Calculated properties

monoclinic ordered Sn₀.₅Ge₀.₃Si₀.₂ (Cm) by PBE+D3(BJ) (remark: doubtful: it includes the strain energy of another functional's geometry) → E_f 0.09 eV atom⁻¹
rhombohedral Sr₃LaCoO₆ (R3̄c) by PBE+U → maximum local spin moment 0.000 μB
tetragonal Ga₂MoO₆ (P4₂/mnm) by DFT-PBE → elastic stiffness constant C13 128.8 GPa, elastic stiffness constant C33 395.6 GPa, elastic stiffness constant C44 82.20 GPa, isotropic Poisson ratio (VRH) 0.294, polycrystalline longitudinal sound velocity 7.315 km/s, shear sound speed (polycrystalline) 3.952 km/s
cubic diamond (carbon) by DFT (LDA) → polycrystalline longitudinal sound velocity 18.18 km/s, shear sound speed (polycrystalline) 12.27 km/s, Debye temperature from elastic constants 2260 K [lab value: longitudinal speed of sound = 18000 m/s (diamond), transverse speed of sound = 12300 m/s, or 12.3 km/s (diamond), Debye temperature = 1860 K (diamond)]
8H-silicon carbide, +1.6% biaxial strain in the (0001) plane, other dimensions held by PBE+D3 → CBM effective mass 0.38 m_0 [lab value: unstrained SiC (α, P63mc): electron mass = 0.6 m_e (averaged effective mass)]
monoclinic ScGa₅N₆ (Cm) by DFT-PBEsol → theoretical band gap 2.10 eV
chalcopyrite-type zinc germanium phosphide, -1% biaxial strain in the (001) plane by DFT (r2SCAN) → hole conductivity effective mass (directional harmonic mean) 0.215 m_0, E(ε) − E(0) 2.022 meV atom⁻¹, direction-averaged in-plane stress σ_ip (positive for tension) -1.531 GPa [lab value: unstrained ZnGeP2 (I-42d): hole mass = 0.5 m_e (260 to 430 K, transport)]
In2SeS (P-6m2) by GW (G₀W₀@PBE) → theoretical band gap 1.10 eV
hexagonal NaSnP (P6₃mc) by GW (G₀W₀@PBE) → theoretical direct band gap 1.499 eV
monoclinic H₄SnN₂F₂ (C2/m), +2.25% shear strain between [001] and [010] by GLLB-SC → CBM effective mass 0.47 m_0
GaIn3N4 (P3m1), +1.8% shear strain between [11-20] and [0001] by DFT-PBEsol → mean distance to the closest neighbouring atom 2.071 Å, minimum first-shell distance around N 1.928 Å, longest N–X distance (X = first-shell neighbor) 2.178 Å
hexagonal FeCo₂ (P6̄m2), at 4 GPa by DFT-PBEsol (remark: doubtful: a reported test of magnetic order or of stability may not show what is said of it) → maximum local spin moment 1.573 μB
hexagonal cesium chromium trichloride (P6₃/mmc), spins ferromagnetic by hybrid DFT (HSE06) → maximum local spin moment 3.806 μB [lab value: CsCrCl3 (phase not stated): ordered moment = 3.2 μB (for Cr, neutron diffraction)]
orthorhombic TiMo₃Te₈ (Imm2) by rev-vdW-DF2 → electronic density of states near the Fermi level (within about 0.4 eV) 0.438 states/eV per atom
orthorhombic ordered Sn₀.₅Ge₀.₅ (Imm2) by DFT (r2SCAN) (remark: doubtful) → electronic density of states near the Fermi level (within about 0.2 eV) 0.067 states/eV per atom
full-Heusler NbFe₂Al by hybrid DFT (HSE06) → theoretical direct band gap 1.253 eV
tetragonal K₂Li₂OI₂ (I4/mmm) by DFT-PBEsol (remark: doubtful) → hole conductivity effective mass (directional harmonic mean) 2.165 m_0
tetragonal Ba₂ZrPbO₆ (I4/m), +0.8% biaxial strain in the (001) plane by DFT-PBEsol (remark: doubtful) → hole conductivity effective mass (directional harmonic mean) 2.502 m_0
tetragonal PtS (platinum(II) sulfide) (P4₂/mmc), +1.5% biaxial strain in the (100) plane by rev-vdW-DF2 → average volume per atom 19.2 Å3/atom [lab value: unstrained PtS (P42/mmc): volume = 18.36 Å³/atom (diffraction)]
GaAs (gallium arsenide) by optB88-vdW → B_0 59 GPa [lab value: bulk modulus = 75.5 GPa (300 K, adiabatic)]
orthorhombic HfZr₂TiO₈ (Amm2) by DFT-PBE → average volume per atom 11.2 Å3/atom
InGa3Se4 (P3m1) by PBE+D3(BJ) → lattice constant a 3.836 Å, lattice parameter c 16.10 Å, D_calc 5.179 g/cm^3, mean distance to the closest neighbouring atom 2.517 Å
cubic LiGaIr₄O₈ (F4̄3m) by DFT-PBE → E_f -0.74 eV atom⁻¹
trigonal Cu₂InGaO₄ (P3̄m1), +4.5% shear strain between [11-20] and [1-100] by DFT-PBEsol → mean distance to the closest neighbouring atom 1.893 Å, minimum first-shell distance around O 1.832 Å, longest O–X distance (X = first-shell neighbor) 2.091 Å
trigonal PdTeSe (P3m1) by r2SCAN+rVV10 (remark: doubtful: it includes the strain energy of another functional's geometry) → E_f -0.34 eV atom⁻¹
perovskite mercury titanate (R3̄c), -2% uniaxial strain along [1-100] by DFT-PBEsol → CBM effective mass 0.42 m_0
t-zirconia by HSE06@PBE → theoretical band gap 6.06 eV [lab value: band gap = 5.8 eV (tetragonal)]
2H-SnS2 (P-3m1), +1% biaxial strain in the (0001) plane by DFT (LDA) (remark: without LO-TO splitting) → highest-frequency Γ mode without LO–TO splitting 329 cm^-1 [lab value: unstrained SnS2 (P-3m1): highest zone-centre phonon = 339 cm⁻¹ (single crystal, room-temperature far-infrared reflectivity)]
ZrHf3Si4 (Pm), -2.4% biaxial strain in the (001) plane by DFT-PBE → lattice constant a 5.144 Å, unit-cell parameter b 3.708 Å, lattice parameter c 7.085 Å, D_calc 9.083 g/cm^3, mean distance to the closest neighbouring atom 2.551 Å, minimum first-shell distance around Zr 2.672 Å
CuAu-ordered Ga₀.₅Al₀.₅N by DFT-PBE (remark: without LO-TO splitting) → highest-frequency Γ mode without LO–TO splitting 671 cm^-1
monoclinic WNbS₃Se (Cm) by GFN1-xTB (tight binding) → average volume per atom 16.6 Å3/atom
orthorhombic La₄Fe₃Si₅ (Amm2) by DFT-PBE → average volume per atom 20.9 Å3/atom